Calculated properties

Formula & Space group & Theory & Formation energy per atom [eV/atom] & expt. \\
\hline
rhombohedral HgGa₄As₄Se & R3m, No. 160 & r²SCAN & -0.4 & - \\
CrVO4-type InPO₄ & Cmcm, No. 63 & r2SCAN+rVV10 & -2.3 & - \\
Ba2MnO4 & I4/mmm & r²SCAN & -2.7 & - \\
hexagonal Sm(OH)₃ & - & r2SCAN+rVV10 & -2.1 & formation enthalpy -1292 kJ/mol, or -1.913 eV/atom (298.15 K) \\
tetragonal SrAg₂Au₄ & I4/mmm, No. 139 & r²SCAN & -0.4 & - \\
monoclinic LiCaAlN₂ & P2₁/c, No. 14 & r2SCANh & -1.2 & - \\
cinnabar-type HgSe & P3₂21, No. 154 & r²SCAN & -0.3 & HgSe (F-43m): formation enthalpy -46 kJ/mol (298 K, thermochemical tables) \\
tetragonal Ti₂Si & I4/mcm, No. 140 & GGA-PBEsol & -0.7 & - \\
orthorhombic TaNb₂Al & Cmmm, No. 65 & r²SCAN & -0.2 & - \\
tetragonal Pd₇InGa₂ & I4/mmm, No. 139 & r2SCAN+rVV10 & -0.5 & - \\
MgCr2Se4 & Fd-3m & r²SCAN & -1.0 & - \\
orthorhombic perovskite NaFeF₃ & - & r2SCAN+U & -2.7 & - \\
NbN & Fm-3m & r²SCAN & -1.1 & NbN (phase not stated): formation enthalpy -237.7 kJ/mol (298 K) \\
Cu2InAlS4 & I-4 & r²SCAN & -0.8 & - \\
orthorhombic LaMg₄Zn₂ & Pnnm, No. 58 & r²SCAN & -0.2 & - \\
orthorhombic Sc₃SeS₂ & Immm, No. 71 & r²SCAN & -2.0 & - \\
cubic MnRhBe₂ & Fm3̄m, No. 225 & r²SCAN & -0.5 & - \\
tetragonal Ca₂Zn₃S₅ & I4̄m2, No. 119 & HSE & -1.3 & - \\
Ca3AlAs3 & Pnma & r²SCAN & -1.3 & - \\
monoclinic Ga₃BN₄ & Cm, No. 8 & r²SCAN & -0.6 & - \\
rhombohedral BaSn₃O₄ & R3m, No. 160 & r²SCAN & -1.7 & - \\
monoclinic Sr₅Rh₂ & C2/c, No. 15 & r²SCAN & -0.2 & - \\
tetragonal Hg₂GeTe₄ & I4̄, No. 82 & r2SCAN+D4 & -0.1 & - \\
orthorhombic ThNiHg & Cmcm, No. 63 & r²SCAN & -0.5 & - \\